Ag2K2GeSe4 (Fddd)
functional: r2SCAN+rVV10
⟨q_Bader⟩(K): 0.82 e
⟨q_Bader⟩(Ag): 0.26 e
⟨q_Bader⟩(Ge): 0.97 e
⟨q_Bader⟩(Se): -0.78 e

Ta2Mg3O8 (C2/c)
functional: HSE06
computed bandgap: 6.26 eV

TiNpFeO6 (P42nm)
functional: r2SCAN+U
absolute value of the spin moment μ_S at the Fe site (SOC included): 3.53 Bohr magnetons
absolute value of the spin moment μ_S at the Np site (SOC included): 1.07 Bohr magnetons

AlGaSr2S5 (Cmc21)
functional: r2SCAN
energy separation ΔE to the next valence band: 0.00 eV

RuHoB2 (Pnma)
functional: r2SCAN
remark: metallic, and in good metals electrons carry most of the heat
ratio of bulk modulus to shear modulus: 1.67
P-wave velocity V_P: 6.04 km/s
transverse sound velocity: 3.48 km/s
mean sound speed: 3.87 km/s
Debye temp.: 500 K
glass limit of κ_lat: 1.4 W/mK

HfCu2 (I4/mmm)
functional: r2SCAN
imaginary part of the interband dielectric function at 3 eV: 12
imaginary part of the interband dielectric function at 5 eV: 12

Sr2YBiO6 (C2/m)
functional: r2SCAN
number of electrons in occupied 4d states per Y atom: 1.3
normalized first moment of the occupied Y 4d projected density of states about the VBM: -2.00 eV
number of electrons in occupied 6s states per Bi atom: 1.0
normalized first moment of the occupied Bi 6s projected density of states about the VBM: -8.05 eV
number of electrons in occupied 6p states per Bi atom: 1.1
normalized first moment of the occupied Bi 6p projected density of states about the VBM: -3.48 eV

Mg24Tb5 (I-43m)
functional: r2SCAN
dip position in the reflection spectrum: 510 nm
dip reflectivity R_dip: 66 %

In7Pt2Pu (I4/mmm)
functional: r2SCAN
partial DOS of Pu 6d states at E_F per eV and Pu atom: 0.55
partial DOS of Pu 5f states at E_F per eV and Pu atom: 2.74
partial DOS of Pt 5d states at E_F per eV and Pt atom: 0.19
partial DOS of In 5s states at E_F per eV and In atom: 0.045
partial DOS of In 5p states at E_F per eV and In atom: 0.33

AgAlI4 (I-4)
functional: r2SCAN+rVV10
number of electrons in occupied 4d states per Ag atom: 9.9
normalized first moment of the occupied Ag 4d projected density of states about the VBM: -2.48 eV
number of electrons in occupied 3p states per Al atom: 1.8
number of electrons in occupied 5p states per I atom: 5.3
normalized first moment of the occupied I 5p projected density of states about the VBM: -1.72 eV

BaMgAgGe2 (I-4m2)
functional: r2SCAN
L* (CIELAB colour): 72
CIELAB a*: 0.00
yellowness (b*): 3
C* value in CIELAB color space: 3

Y2CrZnC (P4/mmm)
functional: r2SCAN
L* (CIELAB colour): 74
CIELAB a*: -2
yellowness (b*): -1
C* value in CIELAB color space: 2

AlAuMg2 (P63/mmc)
functional: r2SCAN
Re(ε) at 633 nm: 8.5
imaginary part of the relative permittivity at 633 nm: 34

RuZnCsF6 (Imma)
functional: HSE06
computed E_g (direct): 2.68 eV

Sc2Se (P63/mmc)
functional: r2SCAN
volume magnetization μ_0M: 0.25 T
spin polarization at the Fermi level: -57 %

hilgardite-type Ca2B5O9Br
functional: r2SCAN
volume: 11.9 Å3/atom
lab value: volume = 11.87 Å³/atom (diffraction)